HSE06 predicts that ordered In0.5Al0.5YN2 (I-4, No. 82) (remark: without LO-TO splitting) has an ω_max(Γ) of 634 cm^-1.

HSE06 gives Zn2CuHf3 (P4/mmm, No. 123) a V/N of 17.7 Å^3/atom.

vdW-DF3-opt2 predicts that ordered Cs1.5Rb0.5PdSe2 (C2, No. 5) (remark: doubtful) has an electron effective mass m* of 0.86 m_0.

r²SCAN predicts that CdCu2GeS2Se2 (Fmm2, No. 42) ((001)-plane biaxial strain: -2.4%) has a calculated band gap E_g of 0.50 eV.

LDA predicts that pyrite-type PtO2 has a V/N of 9.5 Å^3/atom.

PET-OMat-S (machine-learned potential) gives FeBiTe (P21/c) (remark: doubtful: the cells may differ in a second way, such as a distortion that only some of them made, so their differences needn't come from the stated change) a frequency of the lowest Γ-point optical mode (negative values denote imaginary frequencies) of 58.83 cm^-1.

r²SCAN gives ordered In0.5Al0.5Sn (P4/mmm, No. 123) (remark: without LO-TO splitting) an ω_max(Γ) of 191 cm^-1.

HSE06 gives ordered Sr0.5Ca0.5CuSi (P4mm, No. 99) (with the lattice vectors of SrCaIr2Si2) a calculated band gap E_g of 0.00 eV.

PBEsol gives Cd4ScZr3 (I4mm, No. 107) (with the lattice vectors of Zr3ScAu4) a frequency of the lowest Γ-point optical mode (negative values denote imaginary frequencies) of 59.56 cm^-1.

r²SCAN gives delafossite AlCuO2 (R-3m, No. 166) (remark: without LO-TO splitting) an ω_max(Γ) of 777 cm^-1. When it is measured, the highest zone-centre phonon is 767.2 cm⁻¹ (rhombohedral delafossite, Raman spectroscopy).

r²SCAN gives Bi2In4Ca (C2/m, No. 12) an elastic-constant Debye temperature T_D of 137.5 K.

PBEsol gives Ni2SrSi2 (I4/mmm, No. 139) a ρλ figure of merit for basal-plane transport of 8.908 10⁻¹⁶ Ω m², a ρ_0λ along c of 11.30 10⁻¹⁶ Ω m², a Poisson's ratio (Voigt–Reuss–Hill average) of 0.249, an isotropic aggregate V_P of 5.508 km s⁻¹, a polycrystalline shear wave velocity of 3.183 km s⁻¹ and an elastic-constant Debye temperature T_D of 416.3 K.